compound, space group, case, method, remark, result, measured
tetragonal Hf1 O8 Ti2 Zr1, P422, -, DFT (r2SCAN), -, theoretical smallest direct gap 3.448 eV, -
monoclinic Ir1 O8 Ru2 Ti1, P2/m, -, vdW-DF2, -, volume 11.4 Å³/atom, -
orthorhombic Ni3 Ru3 Ti1 W1, Pmm2, -, rSCAN, -, theoretical band gap 0.00 eV, -
tetragonal Mo1 Ru2 Ti1, P4/mmm, +2% uniaxial strain along [001], DFT (PBE), -, lattice constant a 2.969 Å; lattice constant c 6.717 Å; density 9.705 g/cm³; mean distance to the nearest neighbour 2.655 Å; shortest distance from Mo to its first shell of neighbours 2.759 Å; longest distance from Mo to its first shell of neighbours 3.359 Å, -
trigonal Au2 Cu1 Ge3, P-3m1, on the lattice of Au2CuSn3, DFT (PBEsol), -, density of states within about 0.4 eV of the Fermi level 0.442 states/eV per atom, -
cubic Cl6 Cs1 Cu1 In1 Rb1, F-43m, -, DFT (LDA), doubtful, density of states within about 0.2 eV of the Fermi level 0.062 states/eV per atom, -
Sr2CuCrO4, P4/mmm, -, DFT (PBEsol), not the ground state, net magnetic moment 0.46 μB/atom, -
tetragonal Al5 Cu3 Mn3 Zn1, P4mm, "+1.6% uniaxial strain along [100], other dimensions held", PET-OMat-S (machine-learned potential), -, "energy relative to the unstrained cell 2.232 meV/atom; uniaxial stress, positive in tension 3.276 GPa", -
wurtzite CdS, P63mc, -, DFT (r2SCAN), -, volume 25.5 Å³/atom, volume = 25.12 Å³/atom (diffraction)
hexagonal Bi1 F1 Ga1 In1, P63mc, -, PBE+D3(BJ), -, formation energy -0.55 eV/atom, -
orthorhombic Co2 Fe5 Ni1 Pd2, Amm2, +1% uniaxial strain along [100], DFT (PBEsol), -, net magnetic moment 1.86 μB/atom, -
cubic Cd1 Ga4 Mg1 O8, F-43m, -, DFT (LDA), without LO-TO splitting, highest zone-center phonon frequency 753 cm-1, -
trigonal Mg1 S3 Se3 Zn5, P3m1, -, SevenNet-0 (machine-learned potential), -, bulk modulus 59 GPa, -
huntite-type LaFe3B4O12, -, -, HSEsol, not the ground state, largest spin moment on one atom 4.275 μB, -
trigonal Al1 N3 Sc2, P-3m1, -, DFT (PBEsol), doubtful: the gap is so narrow that the bands may be inverted, mean electron effective mass 0.29 m_e, -
Ge2 S3 Se5 Sn2, -, "sheet, +2.4% biaxial strain in its plane", DFT (PBEsol), -, "hole mass (harmonic mean over directions) 0.393 m_e; energy relative to the unstrained cell 11.93 meV/atom; mean in-plane stress, positive in tension 2.032 N/m", -